[r²SCAN] Ta2CrB2 [P4/mbm]: bulk modulus K = 295 GPa
[r2SCAN+rVV10] AuTeSe [P2/c]: bulk modulus K = 46 GPa
[r²SCAN] Nb3W5 [R-3m]: bulk modulus K = 264 GPa
[r²SCAN] Pd2As [Cmc2_1]: bulk modulus K = 126 GPa
[r²SCAN] MoFe31Pd32 [I4/mmm]: bulk modulus K = 179 GPa
[r²SCAN] GdNi5 [P6/mmm]: bulk modulus K = 163 GPa
[r²SCAN] GdNiO2 [P2_1/m]: bulk modulus K = 123 GPa
[r²SCAN] Zr3CuS [Cmcm]: bulk modulus K = 128 GPa
[r²SCAN] silver(I) molybdate [P-1]: bulk modulus K = 58 GPa
[r2SCAN+rVV10] K2AuSb [Cmcm]: bulk modulus K = 21 GPa
[r2SCAN+rVV10] LaCu2Sb2 [P4/nmm]: bulk modulus K = 84 GPa
[r2SCAN+rVV10] xenotime-type lutetium orthophosphate: bulk modulus K = 169 GPa [lab value: bulk modulus = 169.3 GPa (Hill average of elastic constants measured by Brillouin scattering)]
[r²SCAN] ScPdGa [Pnma]: bulk modulus K = 115 GPa
[GGA-PBEsol] CrC [Fm-3m]: bulk modulus K = 304 GPa
[r²SCAN] SrGaSn [P6_3/mmc]: bulk modulus K = 43 GPa
[r2SCAN+rVV10] Y2PtZn16 [R3m]: bulk modulus K = 105 GPa